When Ir₇Sn (#225) is calculated with GGA-PBEsol, the Poisson's ratio (Hill average) is 0.273, the longitudinal speed of sound in a polycrystal is 5.295 km/s, the transverse speed of sound in a polycrystal is 2.960 km/s and the elastic Debye temperature is 400.9 K.

When WC-type NbN (P-6m2) (at 1.5 GPa) is calculated with rSCAN (remark: doubtful: it includes the strain energy of another functional's geometry), the enthalpy relative to the P63/mmc structure is -231.9 meV/atom.

We ran WC on Lu₅Se₄O (#139) and found that its calculated band gap is 0.00 eV.

When LaPtGa₂ (#63) is calculated with PET-MAD-S 1.6 (machine-learned potential), the formation energy is -1.00 eV per atom.

We ran r²SCAN+rVV10 on thortveitite-type Mg2As2O7 (C2/m) and found that its volume is 11.7 Å³ per atom. In experiments on it, the volume is 11.77 Å³/atom (diffraction).

When NiWO₄ (nickel(II) tungstate) (#13) (++−− spin pattern) is calculated with PBEsol+U, the magnetic moment is 0.00 μB per atom.

We ran MACE-MPA-0 (machine-learned potential) on MnCo2Sn (Fm-3m) (+1.5% biaxial strain in the (111) plane) and found that its volume is 13.7 Å³ per atom. In the lab, unstrained MnCo2Sn (Fm-3m) shows a volume of 13.57 Å³/atom (diffraction).

When MnNi6Zn (P4/mmm) is calculated with AM05+SOC, the density of states within about 0.2 eV of the Fermi level is 1.125 states/eV per atom, the largest spin moment on one atom is 2.932 μB and the largest orbital moment on one atom, in size is 0.023 μB.

When Ti₄CrCu₃ (#123) is calculated with r²SCAN, the magnetic moment is 0.33 μB per atom.

We ran GGA-PBEsol on Sr₂BiNbO₆ (#12) and found that its electron effective mass is 0.47 electron masses.

We ran MACE-MPA-0 (machine-learned potential) on Mg₂SiS₄ (#164) and found that its volume is 20.4 Å³ per atom.

We ran SOGGA on Zr₂PdSi₂ (#12) and found that its formation energy is -1.08 eV per atom.

When Rh₂Al₂Si (#164) is calculated with r²SCAN, the density is 6.471 g/cm³, the mean distance to the nearest neighbour is 2.494 Å, the lattice constant a is 4.057 Å, the lattice constant c is 5.182 Å and the mean distance from the Rh site to its 11 nearest neighbours is 2.616 Å.

When PuO₂ (plutonium(IV) oxide) (#141) is calculated with SCAN+rVV10 (remark: doubtful: it includes the strain energy of another functional's geometry), the formation energy is -3.40 eV per atom. When PuO2 (Fm-3m) is measured, the formation enthalpy is -252.35 kcal/mol (298 K, combustion calorimetry).

We ran r²SCAN on RuPd₃Ge₂Si₂ (#99) ((001) plane strained biaxially by -0.75%) and found that its magnetic moment is 0.07 μB per atom.

When CaLaPTe (#160) is calculated with r²SCAN, the hole mass (harmonic mean over directions) is 0.417 m_e, the shear modulus (Hill average) is 33.56 GPa, the Young's modulus (Hill average) is 83.30 GPa, the elastic constant C11 is 99.22 GPa and the elastic constant C12 is 29.89 GPa.

We ran r²SCAN on Ag₃Sn (#225) and found that its volume is 19.0 Å³ per atom. When Ag3Sn (Pmmn) is measured, the volume is 18.49 Å³/atom (diffraction).

We ran EAM (force field) on Mg₂Ni₂Al (#71) (remark: doubtful: it relaxed to a cell whose proportions differ from the given one's by over 8%) and found that its volume is 17.7 Å³ per atom.

When TiNi₄Au (#216) is calculated with LDA, the density of states within about 0.2 eV of the Fermi level is 0.661 states/eV per atom.

We ran N12-SX on ordered YAs₀.₅Sb₀.₅ (#156) (pressure: 6 GPa) and found that its calculated band gap is 0.00 eV.

When TaTiPt₁₀ (#47) (at the lattice parameters of TaTiIr₁₀) is calculated with LDA, the calculated band gap is 0.00 eV.

When Ga₄Al₂PSb₅ (#146) ((101̄0) plane strained biaxially by -3%) is calculated with r²SCAN, the volume is 26.4 Å³ per atom.

We ran GGA-PBEsol on Mg2ZnGeO4 (C2/m) and found that its electron effective mass is 0.74 electron masses.

We ran GGA-PBEsol on Co4Cu3Pd (P-6m2) and found that its density of states within about 0.2 eV of the Fermi level is 1.107 states/eV per atom, its spin polarisation near the Fermi level is -71.92 % and its largest spin moment on one atom is 1.695 μB.